Calculated properties

According to DFT (PBEsol), ZnGeN₂ (zinc germanium nitride) (R3m) has a V/N of 12 Å³/atom. Experiment gives ZnGeN2 (Pna21) a volume of 11.40 Å³/atom (diffraction). According to EAM (force field), B2 W₀.₅Mo₀.₅ (Pm3̄m) has a VRH shear modulus G of 137.4 GPa, an isotropic Young's modulus in the Voigt–Reuss–Hill (VRH) scheme of 356.9 GPa, a stiffness matrix element C11 of 488.1 GPa, a stiffness matrix element C12 of 199.1 GPa, a stiffness matrix element C44 of 132.9 GPa and a Voigt-Reuss-Hill Poisson ratio ν_VRH of 0.299. At the r2SCAN meta-GGA level, Sr4Mn6WO16 (I-4m2) shows a maximum local spin moment of 3.750 μB. At the DFT (PBEsol) level, Si4Ge3Sn (Pm) (+1% biaxial strain in the (001) plane) shows a strain energy of 2.214 meV atom⁻¹ and an average in-plane normal stress (+ tensile, − compressive) of 1.646 GPa. According to DFT-LDA, 2H-tungsten diselenide (-1.5% [0001] uniaxial strain) has a strain energy of 0.827 meV atom⁻¹ and a σ (uniaxial, tension positive) of -0.904 GPa. At the MACE-MPA-0 (machine-learned potential) level, W2Mo3N5 (P-6m2) shows a lowest zone-center optical phonon frequency (negative if imaginary) of 85.17 1/cm. At the HSE06@PBE level, LuGa₂AlO₆ (R3) shows a computed energy gap of 5.2 eV. According to DFT (PBEsol), ordered Ge₀.₅Sn₀.₅O₂ (Cmmm) has a lowest zone-center optical phonon frequency (negative if imaginary) of 116.5 1/cm. At the GFN1-xTB (tight binding) level, wurtzite indium phosphide (-1% isotropic strain within the (0001) plane) (remark: without LO-TO splitting) shows a highest phonon wavenumber at q = 0 (without LO–TO splitting) of 344 1/cm. Measurements on unstrained InP (zinc blende, F-43m) find a highest zone-centre phonon of 305 cm⁻¹ (single crystal, 300 K, Raman scattering). At the PET-OMat-S (machine-learned potential) level, TaTiC₂ (P4/mmm) (5 GPa) shows a V/N of 11 Å³/atom. According to DFT-LDA, PbHgS2 (R3m) (remark: doubtful) has an effective mass of electrons of 0.12 m_0. At the GFN1-xTB (tight binding) level, rutile titanium dioxide shows a VRH shear modulus G of 87.77 GPa, an isotropic Young's modulus in the Voigt–Reuss–Hill (VRH) scheme of 219.2 GPa, an energy per atom referenced to the C2/c structure of -76.46 meV atom⁻¹ and a Voigt-Reuss-Hill Poisson ratio ν_VRH of 0.249. Measurements on TiO2 (P42/mnm) find a shear modulus of 115 GPa (rutile), a Young's modulus of 290 GPa (rutile) and a Poisson's ratio of 0.278 (rutile).